Simulation summary

r2SCAN meta-GGA gives KMgAs in P4/nmm a density of 2.865 g/cm³, a mean distance to the nearest neighbour of 2.962 Å, a lattice constant a of 4.547 Å, a lattice constant c of 7.755 Å and a mean distance from the As site to its 4 nearest neighbours of 2.709 Å. When KMgAs (P4/nmm) is measured, a = 4.546, c = 7.716 Å.
PET-MAD-S 1.6 (machine-learned potential) predicts that In7Sb in P-6m2 has a formation energy of 0.04 eV/atom.
GGA-PBEsol gives CdBeNF in P3m1 (at a pressure of 5 GPa) a volume of 13.1 Å³/atom.
GGA-PBEsol predicts that Cu8Ag6PtNi in Pm ((010) biaxial strain, ε = +2.4%) has a lattice constant a of 4.778 Å, a lattice constant b of 2.658 Å, a lattice constant c of 17.75 Å, a density of 10.42 g/cm³, a mean distance to the nearest neighbour of 2.578 Å and a shortest distance from Pt to its first shell of neighbours of 2.593 Å.
GGA-PBEsol predicts that Al2TiLuO6 in P4/mmm has a density of 6.496 g/cm³, a mean distance to the nearest neighbour of 1.954 Å, a lattice constant a of 3.631 Å, a lattice constant c of 7.227 Å and a mean distance from the Ti site to its 12 nearest neighbours of 2.550 Å.
GGA-PBE gives ordered Ta0.25Nb0.75P in Pmm2 (remark: without LO-TO splitting) a highest zone-center phonon of 386 cm-1.
LAK predicts that NiBaF4 in Cmc2_1 (ε_[100] = +0.75%, uniaxial) has a magnetic moment of 0.33 μB/atom.
r2SCAN meta-GGA predicts that Pb3S2Se in P-3m1 has a volume of 27.6 Å³/atom.
GGA-PBE predicts that rock-salt ZrN has a volume of 12.2 Å³/atom. Experiment gives ZrN (Fm-3m) a volume of 11.99 Å³/atom (diffraction).
MACE-MPA-0 (machine-learned potential) gives FeMoTi2 in P2/m a formation energy of -0.08 eV/atom.
GGA-PBE gives Li2CdSiS4 in I-4 (-3% uniaxial strain along [001], other dimensions held) a mean distance to the nearest neighbour of 2.265 Å, a shortest distance from S to its first shell of neighbours of 2.141 Å and a longest distance from S to its first shell of neighbours of 2.532 Å.
GGA-PBEsol gives CuCs2SbF6 in P4/mmm a volume of 19.3 Å³/atom.